Crystal; Symmetry; Case; measured; Theory; Remark; Result
CoSnCl6; R-3; -; -; HSEsol; -; electron effective mass m* 0.69 mₑ
hexagonal CaCo3SnGe; P-6m2; constrained to the CaRh3SnGe lattice; -; PET-OMat-S (machine-learned potential); without LO-TO splitting; maximum zone-center phonon frequency (no LO-TO splitting) 232 cm-1
4H-ZnS; P63mc; -1% uniaxial strain along [11-20]; unstrained ZnS (4-layer polytype, P63mc): volume 19.81 Å³/atom (diffraction); r²SCAN; -; volume 19 Å^3/atom
tetragonal ordered In0.8Al0.2As; I-4; -; -; HSE06; -; calculated band gap E_g 0.9 eV